Simulation summary

* FLi4N(0 0 1) (I4_1/a, No. 88), t_film = 7.4 Å: GGA-PBEsol computed minimum direct band gap 1.088 eV
* GeRu2Si (P2_1, No. 4): GGA-PBE enthalpy of formation -0.4 eV atom⁻¹
* B2Rb2S5Se (P2_1, No. 4): PET-MAD-S 1.6+D3(BJ) (machine-learned potential) isotropic aggregate VS 1.862 km/s, ΘD (elastic) 216.9 K
* MoNi, (001) film, about 11 Å thick ({001} on the underlying tetragonal axes): GGA-PBE electron work function 4.2 eV
* L10 iron platinum: GGA-PBEsol average DOS within approximately ±0.2 eV of the Fermi level 0.638 states/eV per atom, Fermi velocity averaged over the Fermi surface 5.240 10⁵ m/s, spin polarisation of the electronic states near the Fermi level -37.46 %, maximum site-projected spin moment 2.911 μ_B [experimental value: ordered moment = 2.8 μB (for Fe, by neutron diffraction, on a bulk sample)]
* NbSi4Ti(0 1 0) (Amm2, No. 38), t_film = 3.5 Å: GGA-PBEsol specific surface energy 2.3 J m⁻²
* CHf2N2Zr (Pm, No. 6): r²SCAN average DOS within approximately ±0.4 eV of the Fermi level 0.257 states/eV per atom
* Mn2Zr Laves phase(10-10), t_film = 12.6 Å: GGA-PBEsol mean nearest-neighbor separation 2.542 Å, distance between the top and bottom atomic planes of the slab 11.42 Å, shortest interatomic distance 2.347 Å